Calculated properties

HSE06 hybrid DFT predicts that V_S⁰ (site 9 of 9) in a sheet of HfSn4S9Se (30-atom cell) has an EA of 5.02 eV. DFT (PBEsol) gives O_i⁰ in TaNb5As2P4 (Cm) (36-atom cell) a DOS within ~0.4 eV of EF of 0.262 states/eV per atom. HISS gives the Ba3GeO(001) surface (Pnma) (7.4 Å film) a calculated E_gap of 0.34 eV. Experiment gives bulk Ba3GeO (orthorhombic inverse perovskite, Pnma) a band gap of 0.58 eV (ceramic, 300 K, diffuse reflectance). r2SCAN meta-GGA gives Ag2HgSiSeTe3 (Cm) a volume per atom of 30.1 Å³/atom. r2SCAN meta-GGA gives the Rb2NbO3F(100) surface (I4mm) (4.0 Å film) a specific surface energy of 0.48 J/m². HSE06 hybrid DFT predicts that the WPd4(001) surface (I4/m) (3.8 Å film) (remark: doubtful: it includes the strain energy of another functional's geometry) has a specific surface energy of 1.93 J/m². PET-OMat-S (machine-learned potential) predicts that Cr substituting for V (next to 2 Ru and 6 V) in V8Ru (I4/mmm) (1 in 24) has a substitutional energy of 0.14 eV. rev-vdW-DF2 gives Ni10As2Te3Se (Amm2) a formation energy of -0.21 eV atom⁻¹. DFT (PBEsol) predicts that Sb3Se2 (C2/m) has a volume per atom of 27.0 Å³/atom. AM05 predicts that the CoNiCu3(11-20) surface (R3m) (6.2 Å film) has a work function Φ of 4.26 eV. DFT (PBEsol) gives BaFeRhP2 (I-4m2) a bulk modulus B of 99 GPa. r2SCAN meta-GGA predicts that the IrNiSn4(101) surface (P4/mmm) (7.2 Å film) (remark: doubtful) has a DOS within ~0.2 eV of EF of 0.369 states/eV per atom.